Calculated properties

Within r2SCAN+U, FePuF6 (space group P-1, #2) is found to have a F 2p PDOS per atom integrated over occupied states of 5.6 and a F 2p-band center vs. VBM (occupied states) of -5.17 eV. Within r2SCAN, Y2Pd2Sn (space group C2/c, #15) is found to have an electric field gradient V_zz at Y of 3.43 ×10²¹ V/m², an Y-site field-gradient asymmetry parameter of 0.15, an electric field gradient V_zz at Pd of 16.9 ×10²¹ V/m², a Pd-site field-gradient asymmetry parameter of 0.03, an unsigned quadrupole coupling constant (QCC) of Pd of 270 MHz and a position of the highest-frequency peak in the palladium NQR spectrum of 81.0 MHz. CuAu4Al3 (space group I4/mmm, #139) was studied in r2SCAN, where its average Bader volume of Cu equals 11.4 Å^3, its average Bader volume of Au equals 23.2 Å^3 and its average Bader volume of Al equals 6.7 Å^3. Within r2SCAN, AuAlS2 (space group Cc) is found to have an Au 5d PDOS per atom integrated over occupied states of 9.6, an Au 5d-band center vs. VBM (occupied states) of -3.49 eV, an Al 3p PDOS per atom integrated over occupied states of 1.6, a S 3p PDOS per atom integrated over occupied states of 4.7 and a S 3p-band center vs. VBM (occupied states) of -3.63 eV. Zr4C3Sb (space group P63/mmc, #194) was studied in r2SCAN, where its average partial charge on zirconium by Bader partitioning equals 1.82 e, its average partial charge on carbon by Bader partitioning equals -2.09 e and its average partial charge on antimony by Bader partitioning equals -1.03 e. Hf2Zr3In3 (space group Immm, #71) was studied in r2SCAN (remark: metallic, and in good metals electrons carry most of the heat), where its B/G equals 2.24, its P-wave velocity V_P equals 4.27 km s⁻¹, its transverse acoustic velocity equals 2.26 km s⁻¹, its average acoustic velocity equals 2.52 km s⁻¹, its Debye temperature T_D equals 268 K and its κ_min equals 0.62 W/(m·K). Sr3CrO5 (space group I4/mcm, #140) was studied in HSE06, where its largest absolute integrated magnetization in any Cr atomic sphere equals 1.50 μB. Within r2SCAN, YRh2Sn (space group I4/mmm, #139) is found to have an E_f of -0.82 eV/atom. BaPdAl3 (space group Cmcm, #63) was studied in r2SCAN, where its E_f equals -0.50 eV/atom. CaAuCd (space group Pnma, #62) was studied in r2SCAN, where its C11 equals 82.5 GPa, its C12 equals 49.8 GPa, its C13 equals 39.7 GPa, its C22 equals 79.1 GPa, its C23 equals 55.8 GPa and its C33 equals 100 GPa. Within r2SCAN, ZrMo5 (space group C2/m, #12) is found to have an E_f of -0.01 eV/atom. Experiment gives Cs3NaPb4 (Cmcm) a volume of 43.46 Å³/atom (diffraction). Cs3NaPb4 (space group Cmcm, #63) was studied in r2SCAN, where its volume per atom equals 45.3 Å^3/atom. MnCoRh4Ga2 (space group P4/mmm, #123) was studied in r2SCAN, where its lightness in the CIE L*a*b* color space equals 79, its CIE a* equals 0.00, its b* value equals 1 and its CIELAB chroma C* equals 1. Ag3(AsF6)I2 (space group C2/m) was studied in r2SCAN+rVV10, where its CBM effective mass equals 0.40 m₀. Within HSE06, C12H28O4P2Se4 (space group P-1, #2) is found to have a calculated direct gap E_g^dir of 3.34 eV and a calculated energy gap including spin-orbit interaction of 3.31 eV. Within r2SCAN, La5CO4 (space group Immm, #71) is found to have a C11 of 212 GPa, a C12 of 65.1 GPa, a C13 of 98.2 GPa, a C22 of 232 GPa, a C23 of 64.1 GPa and a C33 of 200 GPa. Within HSE06, FrP2IO8 (space group C2/m) is found to have a calculated direct gap E_g^dir of 3.90 eV, a calculated energy gap including spin-orbit interaction of 3.35 eV and a calculated E_g^dir (with SOC) of 3.54 eV. AgGa2 (space group P4/mmm, #123) was studied in r2SCAN, where its ω_p equals 7.69 eV, its RMS Fermi velocity equals 11.7 ×10⁵ m/s, its ρλ equals 10.2 ×10⁻¹⁶ Ω m², its ω_p,min equals 7.06 eV, its highest plasma frequency ω_p in any direction equals 7.98 eV and its ρλ along the most favorable axis equals 9.88 ×10⁻¹⁶ Ω m². Within r2SCAN+U+rVV10, CdMn3I8 (space group R-3m, #166) is found to have a m_h* (ab plane) of 1.4 m₀. Within HSE06, NiMnCl4 (space group P2/m, #10) is found to have a largest absolute integrated magnetization in any Mn atomic sphere of 4.48 μB, a largest absolute integrated magnetization in any Ni atomic sphere of 1.70 μB and a largest absolute integrated magnetization in any Cl atomic sphere of 0.12 μB. Within r2SCAN+U, Ni2InSbO6 (space group R3, #146) is found to have an effective density of states for holes at T = 300 K of 1.3e+21 cm^-3, an E(VB) − E(VB−1) in the spin channel of the valence-band maximum of 0.00 eV and an energy separation between the spin-up and spin-down valence-band maxima of 0.05 eV. Within r2SCAN, SrAgGa2 (space group Cmcm, #63) is found to have an unscreened free-electron (Drude) plasma energy of 4.21 eV, a minimum unscreened plasma energy over polarizations of 3.96 eV, a lowest plasmon energy of 12.57 eV, a Q_LSP (−ε′/ε″) at 633 nm of 0.38, a solar absorptance of an opaque sample of 39 % and a visible transmittance T_vis at a film thickness of 10 nm of 27 %. Within r2SCAN+rVV10, TcO3F (space group P21/c, #14) is found to have a m_e* at 7° from [101] of 3.3 m₀, an effective electron mass in the b direction of 5.0 m₀ and a m_e* at 19° from [10−1] of 7.3 m₀. Ba2Pt7Ga12 (space group P-6, #174) was studied in r2SCAN, where its Ba 5d partial density of states at the Fermi level per eV per Ba atom equals 0.28, its Pt 5d partial density of states at the Fermi level per eV per Pt atom equals 0.18, its Ga 4s partial density of states at the Fermi level per eV per Ga atom equals 0.041 and its Ga 4p partial density of states at the Fermi level per eV per Ga atom equals 0.30.